Calculated properties

rock salt mercuric selenide [Fm-3m, no. 225], P = 3 GPa by mBEEF → volume 22.6 Å³/atom [lab value: HgSe (F-43m) at ambient pressure: volume = 28.15 Å³/atom (diffraction)]
C6H5IN2 [P-1, no. 2] by optB86b-vdW → theoretical smallest direct gap 1.233 eV
GaIn5Co8Cr2 [I4/mmm, no. 139] by SevenNet-0 (machine-learned potential) (remark: doubtful: it relaxed to a cell whose proportions differ from the given one's by over 8%; without LO-TO splitting) → highest zone-center phonon 244 cm-1
TaSi7C8 [P3m1, no. 156] by r²SCAN → formation energy -0.26 eV/atom
GaCoRuZr [F-43m, no. 216] by r²SCAN → bulk modulus 197 GPa
NiIr7Ge4 [C2/m, no. 12] by r²SCAN → density of states within about 0.4 eV of the Fermi level 0.553 states/eV per atom
Ni3Mo [P63/mmc, no. 194] by r²SCAN → formation energy 0.01 eV/atom
C12H12S4 [P21/c, no. 14], P = 3 GPa by DD-RSH-CAM → theoretical smallest direct gap 2.767 eV
YScGe2O7 [C2] by MACE-MPA-0+D3(BJ) (machine-learned potential) (remark: without LO-TO splitting) → highest zone-center phonon 836 cm-1
AuAgNa2Se2 [P-6m2, no. 187] by GGA-PBEsol → formation energy -0.54 eV/atom
Cd2GeSe4 [Aem2] by MACE-MPA-0 (machine-learned potential) → volume 28.7 Å³/atom
BaAuSn [Pnma] by SG4 → density of states within about 0.4 eV of the Fermi level 0.567 states/eV per atom, energy relative to the P-6m2 structure -23.28 meV/atom